| Crystal | Symmetry | Case | Theory | Remark | Result | experiment |
|---|---|---|---|---|---|---|
| Zr$_{2}$VCN$_{2}$ | I4mm | - | PBEsol | doubtful | second-order elastic constant C$_{33}$ 554.3 GPa; second-order elastic constant C$_{44}$ 124.7 GPa; ħω_p (directional average) 4.904 eV; ab-plane unscreened plasma frequency 5.569 eV; unscreened plasma frequency along c 3.182 eV; direction-averaged ρλ 9.210 10⁻¹⁶ Ω m² | - |
| wurtzite ZnSe | P63mc | - | PBEsol | - | second-order elastic constant C$_{33}$ 124.4 GPa; second-order elastic constant C$_{44}$ 23.31 GPa; Hill-averaged Poisson ratio 0.313; polycrystalline longitudinal elastic wave velocity v$_{l}$ 4.373 km s⁻¹; polycrystalline shear wave velocity 2.283 km s⁻¹; elastic Debye temperature θ$_{D}$ 270.0 K | ZnSe (F-43m): longitudinal speed of sound = 4.27 km/s (298 K), transverse speed of sound = 2.46 km/s; ZnSe (sphalerite, F-43m): Debye temperature = 278 K (0 K); ZnSe (zinc blende, F-43m): Poisson's ratio = 0.28 |
| AlB2-type TiB$_{2}$ | P6/mmm | - | PBEsol | - | second-order elastic constant C$_{33}$ 479.1 GPa; second-order elastic constant C$_{44}$ 276.4 GPa; highest Gamma-point phonon wavenumber of the calculated cell 902.8 cm⁻¹; Hill-averaged Poisson ratio 0.118; polycrystalline longitudinal elastic wave velocity v$_{l}$ 11.70 km s⁻¹; polycrystalline shear wave velocity 7.696 km s⁻¹ | C33 = 432 GPa (single crystal, dynamic resonance), C44 = 262.6 GPa (single crystal, 300 K), Poisson's ratio = 0.11 (AlB2 type), longitudinal speed of sound = 11.4 km/s (polycrystal, 293 K, evaluation of measured elastic moduli), transverse speed of sound = 7.31 km/s (typical polycrystalline ceramic, density 4.48 g/cm3) |
| TaTi$_{2}$C$_{2}$N | P-3m1 | - | PBEsol | - | second-order elastic constant C$_{33}$ 548.1 GPa; second-order elastic constant C$_{44}$ 229.6 GPa; ħω_p (directional average) 6.323 eV; ab-plane unscreened plasma frequency 6.447 eV; unscreened plasma frequency along c 6.068 eV; direction-averaged ρλ 8.470 10⁻¹⁶ Ω m² | - |
| KLaS$_{2}$ (potassium lanthanum sulfide) | R-3m | - | PBEsol | - | second-order elastic constant C$_{33}$ 56.27 GPa; second-order elastic constant C$_{44}$ 22.19 GPa; Hill-averaged Poisson ratio 0.253; polycrystalline longitudinal elastic wave velocity v$_{l}$ 4.503 km s⁻¹; polycrystalline shear wave velocity 2.588 km s⁻¹; elastic Debye temperature θ$_{D}$ 281.2 K | - |
| In$_{2}$NP | R3m | - | PBEsol | - | second-order elastic constant C$_{33}$ 171.2 GPa; second-order elastic constant C$_{44}$ 27.71 GPa; Hill-averaged Poisson ratio 0.339; theoretical Vickers hardness (H$_{v}$, empirical model) 4.706 GPa; polycrystalline longitudinal elastic wave velocity v$_{l}$ 4.754 km s⁻¹; polycrystalline shear wave velocity 2.347 km s⁻¹ | - |
| RbLaO$_{2}$ (rubidium lanthanum oxide) | R-3m | - | PBEsol | - | second-order elastic constant C$_{33}$ 102.8 GPa; second-order elastic constant C$_{44}$ 23.81 GPa; Hill-averaged Poisson ratio 0.282; polycrystalline longitudinal elastic wave velocity v$_{l}$ 4.680 km s⁻¹; polycrystalline shear wave velocity 2.580 km s⁻¹; elastic Debye temperature θ$_{D}$ 319.2 K | - |
| W2NbC3 | P-6m2 | - | PBEsol | - | second-order elastic constant C$_{33}$ 893.0 GPa; second-order elastic constant C$_{44}$ 215.8 GPa; ħω_p (directional average) 3.990 eV; ab-plane unscreened plasma frequency 4.613 eV; unscreened plasma frequency along c 2.282 eV; direction-averaged ρλ 14.18 10⁻¹⁶ Ω m² | - |
| NaYSe$_{2}$ (sodium yttrium selenide) | R-3m | - | PBEsol | - | second-order elastic constant C$_{33}$ 58.29 GPa; second-order elastic constant C$_{44}$ 23.44 GPa; Hill-averaged Poisson ratio 0.236; polycrystalline longitudinal elastic wave velocity v$_{l}$ 4.136 km s⁻¹; polycrystalline shear wave velocity 2.431 km s⁻¹; elastic Debye temperature θ$_{D}$ 274.6 K | - |
| YZr$_{3}$B$_{8}$ (yttrium zirconium boride) | P6/mmm | - | PBEsol | - | second-order elastic constant C$_{33}$ 419.4 GPa; second-order elastic constant C$_{44}$ 244.9 GPa; highest Gamma-point phonon wavenumber of the calculated cell 786.0 cm⁻¹; YB$_{2}$–ZrB$_{2}$ mixing energy (P6/mmm endmembers as reference) 7.488 meV per atom; Hill-averaged Poisson ratio 0.131; polycrystalline longitudinal elastic wave velocity v$_{l}$ 9.445 km s⁻¹ | - |
| AlB2As3 | I-4m2 | - | PBE | - | second-order elastic constant C$_{33}$ 202.1 GPa; second-order elastic constant C$_{44}$ 84.06 GPa; Hill-averaged Poisson ratio 0.196; theoretical Vickers hardness (H$_{v}$, empirical model) 11.39 GPa; polycrystalline longitudinal elastic wave velocity v$_{l}$ 6.687 km s⁻¹; polycrystalline shear wave velocity 4.113 km s⁻¹ | - |
| GaBPSb | P3m1 | -1.5% uniaxial strain along [0001] | PBEsol | - | second-order elastic constant C$_{33}$ 253.9 GPa; second-order elastic constant C$_{44}$ 47.55 GPa; elastic strain energy 3.426 meV per atom; Hill-averaged Poisson ratio 0.224; polycrystalline longitudinal elastic wave velocity v$_{l}$ 5.981 km s⁻¹; polycrystalline shear wave velocity 3.566 km s⁻¹ | - |
| GeSi$_{3}$ | P-4m2 | - | PBEsol | - | second-order elastic constant C$_{33}$ 145.9 GPa; second-order elastic constant C$_{44}$ 71.53 GPa; Hill-averaged Poisson ratio 0.224; theoretical Vickers hardness (H$_{v}$, empirical model) 8.945 GPa; polycrystalline longitudinal elastic wave velocity v$_{l}$ 7.264 km s⁻¹; polycrystalline shear wave velocity 4.333 km s⁻¹ | - |
| Co$_{2}$HfSi$_{2}$ (cobalt hafnium silicide) | I4/mmm | - | PBEsol | - | second-order elastic constant C$_{33}$ 356.7 GPa; second-order elastic constant C$_{44}$ 120.6 GPa; Hill-averaged Poisson ratio 0.266; polycrystalline longitudinal elastic wave velocity v$_{l}$ 6.309 km s⁻¹; polycrystalline shear wave velocity 3.561 km s⁻¹; elastic Debye temperature θ$_{D}$ 502.0 K | - |
| MgZnSe2 | R-3m | -2.4% uniaxial strain along [0001] | PBEsol | - | second-order elastic constant C$_{33}$ 135.6 GPa; second-order elastic constant C$_{44}$ 36.56 GPa; elastic strain energy 4.050 meV per atom; uniaxial stress (+ tensile, − compressive) -2.695 GPa; Hill-averaged Poisson ratio 0.304; polycrystalline longitudinal elastic wave velocity v$_{l}$ 4.779 km s⁻¹ | - |
| GaAl$_{3}$N$_{4}$ (gallium aluminum nitride) | I-42m | - | PBEsol | - | second-order elastic constant C$_{33}$ 283.0 GPa; second-order elastic constant C$_{44}$ 172.3 GPa; Hill-averaged Poisson ratio 0.255; theoretical Vickers hardness (H$_{v}$, empirical model) 17.49 GPa; polycrystalline longitudinal elastic wave velocity v$_{l}$ 9.372 km s⁻¹; polycrystalline shear wave velocity 5.374 km s⁻¹ | - |
| hexagonal diamond Si | P63/mmc | - | PBEsol | - | second-order elastic constant C$_{33}$ 210.9 GPa; second-order elastic constant C$_{44}$ 47.01 GPa; Hill-averaged Poisson ratio 0.237; theoretical Vickers hardness (H$_{v}$, empirical model) 9.064 GPa; polycrystalline longitudinal elastic wave velocity v$_{l}$ 8.641 km s⁻¹; polycrystalline shear wave velocity 5.076 km s⁻¹ | Si (Fd-3m): Poisson's ratio = 0.27 (298 K), longitudinal speed of sound = 9.04 km/s, transverse speed of sound = 5.32 km/s (298 K, quasi-isotropic); Si (cubic, Fd-3m): Knoop hardness = 1150 kgf/mm² (298 K) |
| wurtzite MgS | P6$_{3}$mc | - | PBEsol | - | second-order elastic constant C$_{33}$ 77.24 GPa; second-order elastic constant C$_{44}$ 17.68 GPa; Hill-averaged Poisson ratio 0.360; polycrystalline longitudinal elastic wave velocity v$_{l}$ 6.256 km s⁻¹; polycrystalline shear wave velocity 2.926 km s⁻¹; elastic Debye temperature θ$_{D}$ 347.3 K | - |
| intermetallic Nb$_{2}$Mo$_{3}$ | R-3m | - | r²SCAN | - | second-order elastic constant C$_{33}$ 302.8 GPa; second-order elastic constant C$_{44}$ 110.2 GPa; ħω_p (directional average) 6.882 eV; ab-plane unscreened plasma frequency 7.068 eV; unscreened plasma frequency along c 6.495 eV; direction-averaged ρλ 8.371 10⁻¹⁶ Ω m² | - |
| tetragonal GeO$_{2}$ | - | - | PBEsol | - | second-order elastic constant C$_{33}$ 533.5 GPa; second-order elastic constant C$_{44}$ 142.3 GPa; Hill-averaged Poisson ratio 0.258; polycrystalline longitudinal elastic wave velocity v$_{l}$ 8.153 km s⁻¹; polycrystalline shear wave velocity 4.659 km s⁻¹; elastic Debye temperature θ$_{D}$ 729.7 K | C33 = 599.4 GPa (rutile structure, 298 K), C44 = 161.5 GPa (single crystal, ultrasonics), Poisson's ratio = 0.26 (tetragonal), longitudinal speed of sound = 8.56 km/s (rutile, 298 K), transverse speed of sound = 4.85 km/s (rutile, polycrystal), Debye temperature = 773.3 K (rutile, 293 K, from elastic constants, Hill average of single-crystal elastic constants, ultrasonic pulse) |
| matlockite (PbFCl) | P4/nmm | - | PBEsol | - | second-order elastic constant C$_{33}$ 71.60 GPa; second-order elastic constant C$_{44}$ 20.79 GPa; Hill-averaged Poisson ratio 0.337; polycrystalline longitudinal elastic wave velocity v$_{l}$ 3.438 km s⁻¹; polycrystalline shear wave velocity 1.705 km s⁻¹; elastic Debye temperature θ$_{D}$ 210.7 K | - |
| BeZnSeTe | R3m | +3% uniaxial strain along [0001] | PBEsol | - | second-order elastic constant C$_{33}$ 119.1 GPa; second-order elastic constant C$_{44}$ 28.56 GPa; elastic strain energy 6.523 meV per atom; uniaxial stress (+ tensile, − compressive) 3.363 GPa; Hill-averaged Poisson ratio 0.255; polycrystalline longitudinal elastic wave velocity v$_{l}$ 4.478 km s⁻¹ | - |
| AlB2-type ZrB$_{2}$ | - | - | PBEsol | - | second-order elastic constant C$_{33}$ 453.7 GPa; second-order elastic constant C$_{44}$ 266.2 GPa; Hill-averaged Poisson ratio 0.134; polycrystalline longitudinal elastic wave velocity v$_{l}$ 9.632 km s⁻¹; polycrystalline shear wave velocity 6.262 km s⁻¹; elastic Debye temperature θ$_{D}$ 946.1 K | C33 = 436 GPa (single crystal, 300 K, rectangular parallelepiped resonance), C44 = 247.5 GPa (single crystal, 300 K), Poisson's ratio = 0.144 (298 K), Debye temperature = 585 K |
| KZnAs (potassium zinc arsenide) | P6$_{3}$/mmc | - | PBEsol | - | second-order elastic constant C$_{33}$ 42.17 GPa; second-order elastic constant C$_{44}$ 15.37 GPa; Hill-averaged Poisson ratio 0.214; polycrystalline longitudinal elastic wave velocity v$_{l}$ 4.228 km s⁻¹; polycrystalline shear wave velocity 2.549 km s⁻¹; elastic Debye temperature θ$_{D}$ 283.9 K | - |
| WNbSi$_{4}$ (tungsten niobium silicide) | P4/mmm | - | PBEsol | - | second-order elastic constant C$_{33}$ 478.7 GPa; second-order elastic constant C$_{44}$ 207.6 GPa; Hill-averaged Poisson ratio 0.178; polycrystalline longitudinal elastic wave velocity v$_{l}$ 7.479 km s⁻¹; polycrystalline shear wave velocity 4.680 km s⁻¹; elastic Debye temperature θ$_{D}$ 638.6 K | - |
| zircon-type LuVO$_{4}$ | - | at 6 GPa | PBEsol | - | second-order elastic constant C$_{33}$ 352.2 GPa; second-order elastic constant C$_{44}$ 48.41 GPa; Hill-averaged Poisson ratio 0.353; polycrystalline longitudinal elastic wave velocity v$_{l}$ 6.207 km s⁻¹; polycrystalline shear wave velocity 2.957 km s⁻¹; elastic Debye temperature θ$_{D}$ 429.8 K | - |
| intermetallic TiTa$_{2}$Ru$_{3}$ | P4/mmm | - | PBEsol | - | second-order elastic constant C$_{33}$ 349.6 GPa; second-order elastic constant C$_{44}$ 90.79 GPa; Hill-averaged Poisson ratio 0.344; polycrystalline longitudinal elastic wave velocity v$_{l}$ 5.384 km s⁻¹; polycrystalline shear wave velocity 2.627 km s⁻¹; elastic Debye temperature θ$_{D}$ 356.3 K | - |
| KYS2 | R-3m | +1.5% biaxial strain in the (0001) plane | PBEsol | - | second-order elastic constant C$_{33}$ 70.89 GPa; second-order elastic constant C$_{44}$ 27.85 GPa; mean biaxial stress (tension positive) 1.518 GPa; Hill-averaged Poisson ratio 0.226; polycrystalline longitudinal elastic wave velocity v$_{l}$ 5.132 km s⁻¹; polycrystalline shear wave velocity 3.052 km s⁻¹ | - |
| intermetallic ScAu | R-3m | - | PBEsol | - | second-order elastic constant C$_{33}$ 192.9 GPa; second-order elastic constant C$_{44}$ 36.12 GPa; Hill-averaged Poisson ratio 0.343; polycrystalline longitudinal elastic wave velocity v$_{l}$ 4.026 km s⁻¹; polycrystalline shear wave velocity 1.968 km s⁻¹; elastic Debye temperature θ$_{D}$ 247.1 K | - |
| Al$_{4}$PN$_{3}$ | R3m | - | PBEsol | - | second-order elastic constant C$_{33}$ 342.9 GPa; second-order elastic constant C$_{44}$ 46.02 GPa; Hill-averaged Poisson ratio 0.306; theoretical Vickers hardness (H$_{v}$, empirical model) 9.971 GPa; polycrystalline longitudinal elastic wave velocity v$_{l}$ 8.817 km s⁻¹; polycrystalline shear wave velocity 4.664 km s⁻¹ | - |
| CaCN2 | R-3m | - | BLYP | - | second-order elastic constant C$_{33}$ 200.2 GPa; second-order elastic constant C$_{44}$ 10.31 GPa; Hill-averaged Poisson ratio 0.350 | - |
| TiAl3-type TaGa$_{3}$ | - | on the lattice of TaAl3 | r²SCAN | - | second-order elastic constant C$_{33}$ 283.0 GPa; second-order elastic constant C$_{44}$ 82.08 GPa; unscreened plasma frequency along c 2.232 eV; direction-averaged ρλ 47.92 10⁻¹⁶ Ω m²; c-axis resistivity scaling figure of merit (ρ$_{0λ}$) 41.09 10⁻¹⁶ Ω m²; Hill-averaged Poisson ratio 0.235 | - |